Calculated properties

crystal; space group; case; measured; theory; result
CaV4Ag3O12; Im-3; -; -; PBE+U; lattice constant a 7.576 Å
BaNCTeCl; P21/m; +2.4% biaxial strain in the (100) plane, other dimensions held; -; GGA-PBE; electron effective mass 1.79 electron masses
cadmium(II) sulfide (CdS); P63mc, hexagonal; cell parameters taken from CdSe; -; r²SCAN; "mean distance to the nearest neighbour 2.655 Å; mean distance from the S site to its 4 nearest neighbours 2.659 Å"
Ca2OsLiO6; Fm-3m, cubic; -; -; GGA-PBE; calculated band gap 0.0 eV
Mn3FeNi12; P4/mmm; +1.5% biaxial strain in the (001) plane; -; DFT-LDA; strain normal to the (001) plane -1.798 %
NbTiSi4; Pmma, orthorhombic; -4.5% biaxial strain parallel to (001); -; GGA-PBEsol; calculated band gap 0.0 eV
ordered Si0.5Ge0.5O2; P1, triclinic; -; -; SCAN; electron effective mass 0.58 electron masses
pyrochlore lanthanum dititanate; -; -; La2Ti2O7 (monoclinic perovskite, P21): band gap 3.8 eV; GGA-PBEsol; calculated smallest direct gap 2.885 eV
ZrHf2S5Se; P3m1, trigonal; +1.5% biaxial strain in (0001), no Poisson relaxation; -; r²SCAN+D3(BJ); "hole mass (harmonic mean over directions) 0.348 m_e; energy relative to the unstrained cell 5.190 meV/atom; mean in-plane stress, positive in tension 2.473 GPa"
CsCl-type MgPd; Pm-3m; -; -; GGA-PBE; bulk modulus 93 GPa
GeBi2Te4; -; 2D slab, +1.6% in-plane uniaxial strain perpendicular to the shortest lattice vector; -; PW91; hole mass (harmonic mean over directions) 0.665 m_e
wurtzite gallium(III) arsenide; P63mc, hexagonal; -; "a = 3.989, c = 6.564 Å (powder); GaAs (F-43m): density 5.3165 g/cm³ (300 K)"; r²SCAN; "density 5.279 g/cm³; mean distance to the nearest neighbour 2.451 Å; lattice constant a 3.993 Å; lattice constant c 6.589 Å; shortest distance from Ga to another atom 2.451 Å"